First-principles data

Compound & Space group & Case & Theory & Result & experimental value \\
\hline
Hf2 S6 Se4 Sn3 & No. 156 & - & HSE06+D3 & lattice constant a 3.693 Å; lattice constant c 30.92 Å; density 5.555 g/cm³; mean distance to the nearest neighbour 2.587 Å; shortest distance from Se to its first shell of neighbours 2.662 Å; longest distance from Se to its first shell of neighbours 2.664 Å & - \\
C$_{6}$H$_{3}$F$_{3}$ & No. 15 & under 3 GPa & r2SCAN+D3(BJ) & lattice constant a 7.596 Å; lattice constant b 10.53 Å; lattice constant c 6.302 Å; density 2.005 g/cm³; mean distance to the nearest neighbour 1.207 Å; shortest distance from H to its first shell of neighbours 1.075 Å & C6H3F3 (C2/c): a = 7.424, b = 11.59, c = 7.047 Å (single crystal, 233 K, single-crystal X-ray diffraction, on the paper's own axes) \\
epsilon-Fe$_{3}$Ge & - & - & DFT (PBEsol) & lattice constant a 5.076 Å; lattice constant c 4.161 Å; density 8.590 g/cm³; mean distance to the nearest neighbour 2.492 Å; shortest distance from Ge to its first shell of neighbours 2.538 Å; longest distance from Ge to its first shell of neighbours 2.565 Å & a = 5.19, c = 4.22 Å (hexagonal D0_19 (ε)) \\
Au2 Ga2 Sr1 & No. 129 & - & DFT (r2SCAN) & lattice constant a 4.499 Å; lattice constant c 10.55 Å; density 9.652 g/cm³; mean distance to the nearest neighbour 2.766 Å & - \\